{"compound": "lithium thiogallate (110)", "space_group": "I-42d", "system": "8.0 Å thin film", "method": "optB88-vdW", "E_vac − E_CBM [eV]": 3.62}
{"compound": "Hf1 Se6 Ti1 Zr1", "system": "2D sheet", "method": "PBEsol", "E_vac − E_CBM [eV]": 5.31}
{"compound": "ordered Sc₀.₅Ga₀.₅N (10-10)", "space_group": "R-3m", "system": "5.4 Å thin film", "method": "LDA", "E_vac − E_CBM [eV]": 2.94}
{"compound": "Na3PSe4", "space_group": "P-421c", "system": "(100) surface, 11.1 Å film", "method": "PBEsol", "E_vac − E_CBM [eV]": 3.98}
{"compound": "rock-salt PbSe", "space_group": "Fm-3m", "system": "(110) surface, 13.2 Å film", "method": "PBE", "E_vac − E_CBM [eV]": 3.75, "experiment": "PbSe (Fm-3m): electron affinity 4.2 eV"}
{"compound": "tungsten disulfide", "system": "Se atom occupying a S lattice site (Se(S)) in a sheet, on 1 of 24 sublattice sites", "method": "PBEsol", "remark": "doubtful", "E_vac − E_CBM [eV]": 3.86}
{"compound": "Bi1 Sb1 Te3", "space_group": "R3m", "system": "2D sheet, layer count 1", "method": "LDA", "E_vac − E_CBM [eV]": 4.60}
{"compound": "Pb3 S2 Se1 (010)", "space_group": "Immm", "system": "9.0 Å thin film", "method": "r2SCAN+rVV10", "E_vac − E_CBM [eV]": 3.45}
{"compound": "rutile hafnium oxide (001)", "space_group": "P4₂/mnm", "system": "19.4 Å thin film", "method": "PBE", "E_vac − E_CBM [eV]": 2.03, "experiment": "HfO2 (phase not stated): electron affinity 2.5 eV"}
{"compound": "ordered Cd₀.₂Zn₀.₈Te (100)", "space_group": "I-4m2", "system": "4.4 Å thin film", "method": "PBEsol", "E_vac − E_CBM [eV]": 3.30}
{"compound": "Ga2AlAs2Sb", "space_group": "Pmn21", "system": "(100) surface, 8.2 Å film", "method": "HSE06@PBE", "E_vac − E_CBM [eV]": 3.77}
{"compound": "Mo2 S1 Se6 Te1 W2", "system": "2D sheet", "method": "PBE", "remark": "doubtful", "E_vac − E_CBM [eV]": 3.74}
{"compound": "1T-tin disulfide", "system": "2D sheet, 2 monolayers", "method": "LDA+SOC", "E_vac − E_CBM [eV]": 5.52, "experiment": "SnS2 (P-3m1): electron affinity 4.16 eV (single crystal, 300 K, slight surface contamination, possible band bending, XPS and IPES)"}
{"compound": "Mo1 Se1 Te1", "space_group": "P6₃mc", "system": "2D sheet, layer count 1", "method": "LDA", "remark": "doubtful", "E_vac − E_CBM [eV]": 3.67}
{"compound": "H4MgCdO4", "space_group": "C2/m", "system": "sheet, 2 layers", "method": "PBE+D3(BJ)", "E_vac − E_CBM [eV]": 1.64}
{"compound": "Pt1 Si1 Zr1 (110)", "space_group": "F-43m", "system": "10.7 Å thin film", "method": "LDA", "E_vac − E_CBM [eV]": 3.65}
{"compound": "Al1 In5 Se3 Te3", "system": "2D sheet", "method": "PBEsol", "remark": "doubtful", "E_vac − E_CBM [eV]": 4.00}
{"compound": "SiP", "system": "C substituting for P (site 2 of 3) in a sheet, 1 in 18", "method": "PBE", "E_vac − E_CBM [eV]": 5.20}
{"compound": "ordered W₀.₅Mo₀.₅O₃", "space_group": "Pm", "system": "2D sheet, layer count 1", "method": "HSE06@PBE", "remark": "doubtful", "E_vac − E_CBM [eV]": 6.56}
{"compound": "Al2 Ge1 O7 Si1 (010)", "space_group": "Cm", "system": "7.8 Å thin film", "method": "PBEsol", "E_vac − E_CBM [eV]": 4.53}
{"compound": "MgCd3O4", "space_group": "Amm2", "system": "(010) surface, 13.0 Å film", "method": "PBE+D3(BJ)", "E_vac − E_CBM [eV]": 4.93}
{"compound": "cadmium chloride", "space_group": "R-3m", "system": "2D sheet, 5 monolayers", "method": "r2SCAN+D3(BJ)", "E_vac − E_CBM [eV]": 4.03}
{"compound": "α-germanium selenide", "space_group": "Pnma", "system": "2D sheet, layer count 1", "method": "LDA", "E_vac − E_CBM [eV]": 3.65, "experiment": "GeSe (Pnma): electron affinity 4.27 eV (ionisation energy less the band gap)"}
{"compound": "cubic rubidium borohydride (001)", "space_group": "F-43m", "system": "7.0 Å thin film", "method": "PBEsol", "E_vac − E_CBM [eV]": 0.49}
{"compound": "Ga3Te2Se", "system": "sheet", "method": "PBE", "remark": "doubtful", "E_vac − E_CBM [eV]": 3.81}
{"compound": "wurtzite copper hydride (10-10)", "system": "7.3 Å thin film", "method": "PBE+D3", "E_vac − E_CBM [eV]": 3.94}
{"compound": "As3 Ga1 In2 (100)", "space_group": "I-4m2", "system": "8.4 Å thin film", "method": "optB88-vdW", "E_vac − E_CBM [eV]": 4.08}
{"compound": "ordered Hf₀.₅Ti₀.₅O₂ (100)", "space_group": "I-4m2", "system": "3.9 Å thin film", "method": "HSE06", "E_vac − E_CBM [eV]": 2.99}
{"compound": "Cd2 Te3 Zn1 (11-20)", "space_group": "P3m1", "system": "9.2 Å thin film", "method": "PBE", "E_vac − E_CBM [eV]": 3.85}
{"compound": "In6P3Sb2As", "space_group": "Cm", "system": "(010) surface, 6.5 Å film", "method": "PW91", "E_vac − E_CBM [eV]": 4.40}
{"compound": "gray antimony (Sb)", "system": "(10-11) surface, 3.6 Å thin film", "method": "LDA", "E_vac − E_CBM [eV]": 4.57}
{"compound": "CdMnCl4", "space_group": "P2/m", "system": "sheet, 1 layer", "method": "rev-vdW-DF2", "E_vac − E_CBM [eV]": 4.68}